{"formula": "Ti₃TaAl₂C₂", "sg": "P3m1", "xc": "r²SCAN+D3(BJ)-ATM+SOC", "volume [Å³/atom]": 13.8}
{"formula": "MgPbF₆", "sg": "Fm3̄m", "xc": "mBEEF", "volume [Å³/atom]": 16.4, "lab value": "MgPbF6 (R-3): volume 13.88 Å³/atom (diffraction)"}
{"formula": "Cs2NaInH6", "sg": "Fm-3m", "case": "at 3 GPa", "xc": "GGA-PBEsol", "volume [Å³/atom]": 15.1}
{"formula": "TaNbWMo", "sg": "I4/mmm", "case": "-0.5% biaxial strain in the (001) plane", "xc": "MACE-MPA-0 (machine-learned potential)", "volume [Å³/atom]": 16.9}
{"formula": "La₂ScCu", "sg": "P4mm", "xc": "GGA-PBEsol", "volume [Å³/atom]": 25.2}
{"formula": "In₂GaAlP₄", "sg": "P3m1", "case": "at a pressure of 8 GPa", "xc": "HSE", "volume [Å³/atom]": 21.1}
{"formula": "SnMo₂CGe₂", "sg": "I4̄m2", "xc": "GGA-PBEsol", "volume [Å³/atom]": 19.0}
{"formula": "Na₄Se₃S", "sg": "P3m1", "xc": "PBE0", "volume [Å³/atom]": 24.8}
{"formula": "NaHgInBr6", "sg": "P312", "xc": "r²SCAN", "volume [Å³/atom]": 31.1}
{"formula": "PbSnSeTe", "sg": "P2/m", "xc": "r²SCAN", "volume [Å³/atom]": 30.9}
{"formula": "Ta₆AlSi", "sg": "Pm3̄", "xc": "GGA-PBEsol", "volume [Å³/atom]": 16.7}
{"formula": "SnCSi", "sg": "P-3m1", "xc": "r²SCAN", "volume [Å³/atom]": 17.4}
{"formula": "Cd₅NiO₆", "sg": "C2/m", "xc": "r²SCAN", "volume [Å³/atom]": 12.4}
{"formula": "Ir7Al", "sg": "Fm-3m", "xc": "OFR2", "volume [Å³/atom]": 14.0}
{"formula": "Ba₄MgZn₃Ge₄", "sg": "I4̄2m", "xc": "HSE", "volume [Å³/atom]": 27.2}
{"formula": "MgCd₃OTe₃", "sg": "Pm", "xc": "GGA-PBEsol", "volume [Å³/atom]": 27.8}
{"formula": "CsH₂N", "sg": "Cm", "xc": "r²SCAN", "volume [Å³/atom]": 18.7}
{"formula": "In₂Ga₄PAs₅", "sg": "Pmm2", "case": "-3.6% axial strain in the [001] direction", "xc": "GGA-PBEsol", "volume [Å³/atom]": 23.6}
{"formula": "Mg2CdZnSe3S", "sg": "Cm", "xc": "GGA-PBEsol", "volume [Å³/atom]": 24.8}
{"formula": "Ti2WCu", "sg": "Fm-3m", "xc": "MS-B86bl", "volume [Å³/atom]": 15.0}
{"formula": "PbSi₃", "sg": "P6̄m2", "xc": "rMS-RPBEl", "volume [Å³/atom]": 24.6}
{"formula": "NiPt₅Cu₄Ga₂", "sg": "C2/m", "xc": "GGA-PBEsol", "volume [Å³/atom]": 13.2}
{"formula": "B1 indium phosphide", "xc": "r²SCAN", "volume [Å³/atom]": 20.7, "lab value": "InP (F-43m): volume 25.03 Å³/atom (diffraction)"}
{"formula": "TiNbVW", "sg": "F4̄3m", "xc": "r²SCAN", "volume [Å³/atom]": 15.9}
{"formula": "Ge₂SiN₄", "sg": "Imma", "case": "-2.25% (001) biaxial strain", "xc": "PET-OMAD-S (machine-learned potential)", "volume [Å³/atom]": 9.1}
{"formula": "PtTeO₄", "sg": "I4̄", "xc": "r²SCAN", "volume [Å³/atom]": 14.9}
{"formula": "InGeTe₂", "sg": "R3̄m", "case": "-0.5% axial strain in the [11̄00] direction", "xc": "PET-OMat-S (machine-learned potential)", "volume [Å³/atom]": 28.8}
{"formula": "MgZnSSe", "sg": "Pmm2", "case": "at a pressure of 2 GPa", "xc": "GGA-PBEsol", "volume [Å³/atom]": 21.8}
{"formula": "Hf4RhAu", "sg": "P4/mmm", "xc": "MS0", "volume [Å³/atom]": 19.0}
{"formula": "VMo5Al2", "sg": "P-4m2", "xc": "r²SCAN", "volume [Å³/atom]": 14.9}
{"formula": "Li₂AgBiBr₆", "sg": "R3", "case": "+2% (0001) biaxial strain", "xc": "r²SCAN", "volume [Å³/atom]": 28.2}
{"formula": "Sc₄AuAg₃", "sg": "P4/mmm", "xc": "r²SCAN", "volume [Å³/atom]": 19.8}